Simulation summary

| formula | symmetry | case | functional | volume [Å³/atom] | experiment |
|---|---|---|---|---|---|
| NiPdGe<sub>2</sub> | Pmn2<sub>1</sub> | +1.5% biaxial strain in the (001) plane | DFT-r2SCAN | 15.0 | - |
| HfZrSnO6 | P3m1 | at 15 GPa | PET-OMAD-S (machine-learned potential) | 10.2 | - |
| Ga<sub>5</sub>InN<sub>3</sub>Sb<sub>3</sub> | Cm | - | PET-OMat-S (machine-learned potential) | 21.2 | - |
| nevskite (BiSe) | P-3m1 | -2.4% biaxial strain in the (0001) plane | DFT (LDA) | 27.7 | unstrained BiSe (Fm-3m): volume = 26.87 Å³/atom (diffraction) |
| ZrMoS4 | P-6m2 | -0.8% biaxial strain in the (0001) plane | PBE+D3(BJ) | 19.1 | - |
| AsPSeTe<sub>2</sub> | R3m | - | PET-OMAD-S+D3(BJ) (machine-learned potential) | 23.0 | - |
| W<sub>2</sub>HfCN<sub>2</sub> | P3m1 | at 3 GPa | DFT-r2SCAN | 10.7 | - |
| TaNb2VO10 | Pm | - | DFT-r2SCAN | 13.5 | - |
| Ta<sub>6</sub>CN<sub>5</sub> | P2/m | at 3 GPa | DFT-PBE | 10.9 | - |
| Te2MoO9 | Cmmm | - | CHGNet 0.3.0 (machine-learned potential) | 15.2 | - |
| HfPbBa<sub>2</sub>O<sub>6</sub> | Fm-3m | - | DFT-PBEsol | 14.9 | - |
| Ni<sub>3</sub>CuFe<sub>8</sub> | P-3m1 | at 4 GPa | DFT-PBEsol | 10.9 | - |